Crystal; Symmetry; System; Method; Remark; Result; observed
BiBaO₃; Pm-3m; -; DFT (PBEsol); -; "density 7.882 g/cm³; mean distance to the nearest neighbour 2.362 Å; lattice constant a 4.363 Å; shortest distance from Bi to another atom 2.182 Å"; BiBaO3 (orthorhombic): density = 7.88 g/cm³
HfTi3O8; C2/m; +1.5% uniaxial strain along [001]; DFT (PBE); -; "hole mass (harmonic mean over directions) 3.590 m_e; energy relative to the unstrained cell 1.143 meV/atom; uniaxial stress, positive in tension 2.215 GPa"; -
MoV₂O₆; P4₂/mnm; -; LDA+U; -; magnetic moment 0.3 μB per atom; -
In₃Lu; Pm-3m; -; DFT (PBE); -; "Poisson's ratio (Hill average) 0.315; longitudinal speed of sound in a polycrystal 3.162 km/s; transverse speed of sound in a polycrystal 1.645 km/s; elastic Debye temperature 188.7 K"; Debye temperature = 151 K (single crystal, Grüneisen-Bloch fit to resistivity)
Ca2SrP2O8; R-3m; +2.4% uniaxial strain along [0001]; DFT (PBEsol); -; electron effective mass 1.40 electron masses; -
wurtzite CdS; P63mc; -1% biaxial strain in the (10-10) plane; vdW-DF-cx; -; "energy relative to the unstrained cell 1.042 meV/atom; mean in-plane stress, positive in tension -0.699 GPa"; -
FeMn; P4/nmm; (001)-plane biaxial strain: +1.5%; DFT (PBEsol); -; magnetic moment 1.5 μB per atom; -
SnSSe; -; isolated sheet, uniaxial strain of +1.2% parallel to the shortest primitive vector; MACE-MPA-0+D3(BJ) (machine-learned potential); -; "energy relative to the unstrained cell 1.025 meV/atom; uniaxial stress, positive in tension 0.668 N/m"; -
GeSi₂N₄; P2₁/m; -; DFT (PBEsol); doubtful; electron effective mass 0.43 electron masses; -
CoTa; Pm-3m; -; DFT (PBE); not the ground state; calculated band gap 0.0 eV; -
alpha-cristobalite SiO2; P41212; -; revTPSS; -; volume 15 Å³ per atom; volume = 14.27 Å³/atom (296 K, diffraction)
Hg2TeO3; Pma2; -; r²SCAN+D3(BJ); -; volume 20 Å³ per atom; volume = 19.69 Å³/atom (diffraction)
BAlAsSb; R3m; -; DFT (PBE); -; volume 21 Å³ per atom; -
NaSb; P21/c; -2.4% biaxial strain in the (100) plane, other dimensions held; DFT (r2SCAN); -; "mean distance to the nearest neighbour 3.009 Å; shortest distance from Na to its first shell of neighbours 3.165 Å; longest distance from Na to its first shell of neighbours 3.589 Å"; -
Fe₄HfSc; F-43m; (110)-plane biaxial strain: -1.5%; DFT (PBEsol); -; "density of states within about 0.2 eV of the Fermi level 0.840 states/eV per atom; spin polarisation near the Fermi level 16.62 %; largest spin moment on one atom 1.615 μB; mean in-plane stress, positive in tension -4.686 GPa"; -
Al₂SiO₅; Cmcm; -; DFT (PBEsol); -; calculated band gap 5.6 eV; Al2SiO5 (Pnma): band gap = 9.1 eV (single crystal, XPS valence edge plus core-level electron energy loss onset)
WSiC2; R3m; -; PET-MAD-S 1.6 (machine-learned potential); -; "elastic constant C44 87.62 GPa; Poisson's ratio (Hill average) 0.295; longitudinal speed of sound in a polycrystal 6.714 km/s; transverse speed of sound in a polycrystal 3.620 km/s; elastic Debye temperature 534.5 K"; -
θ-Ni₂Si; P6₃/mmc; -; DFT (PBEsol); -; volume 11 Å³ per atom; volume = 10.51 Å³/atom (diffraction)
WNi; Pmm2; (001)-plane biaxial strain: -0.5%; DFT-LDA; -; density of states within about 0.2 eV of the Fermi level 0.903 states/eV per atom; -
CdZn3SeTe3; P3m1; at 3 GPa; HSE03; -; calculated smallest direct gap 1.000 eV; -
Fe4Co3Pt; P4/mmm; +1% biaxial strain in the (100) plane; DFT (PBE); -; volume 12 Å³ per atom; -
ZrVN2; P4/mmm; -; DFT (PBE); -; "density of states within about 0.2 eV of the Fermi level 0.715 states/eV per atom; mean Fermi velocity 4.012 10⁵ m/s; spin polarisation near the Fermi level 40.97 %; largest spin moment on one atom 0.980 μB"; -
Ga₈P₃As₃Sb₂; Pm; [001]–[010] shear strain: +1.8%; DFT (PBEsol); -; "energy relative to the unstrained cell 0.783 meV/atom; shear stress 0.604 GPa"; -
Pb2ZrHfO6; P4mm; -; RPBE; -; electron effective mass 0.33 electron masses; -
tuite (Ca₃P₂O₈); -; -; DFT (r2SCAN); doubtful: it includes the strain energy of another functional's geometry; formation energy -3.2 eV per atom; Ca3P2O8 (trigonal, R3c): formation enthalpy = -4125 kJ/mol
CrWSi₄; Cmmm; (001)-plane biaxial strain: +1.6%; DFT (PBEsol); -; "density of states within about 0.2 eV of the Fermi level 0.122 states/eV per atom; energy relative to the unstrained cell 10.50 meV/atom; mean in-plane stress, positive in tension 8.230 GPa"; -
Ir₃Ru₇; P3m1; -; DFT (PBEsol); -; density of states within about 0.2 eV of the Fermi level 0.797 states/eV per atom; -
V4GaTe8; F-43m; -; LDA (VWN); -; magnetic moment 0.5 μB per atom; -
ZrHfSr₂O₆; I4/m; (001)-plane biaxial strain: +1.6%; MACE-MPA-0 (machine-learned potential); -; "energy relative to the unstrained cell 6.157 meV/atom; mean in-plane stress, positive in tension 4.263 GPa"; -
Ru₆MoW; P-6m2; -; PET-OMAD-S (machine-learned potential); -; formation energy -0.1 eV per atom; -
Zr₃Hf₃CN₅; Cm; -; DFT (PBE); -; "shortest distance from N to its first shell of neighbours 2.259 Å; longest distance from N to its first shell of neighbours 2.350 Å"; -
SiGe; C2/c; -; DFT (PBE); -; volume 22 Å³ per atom; -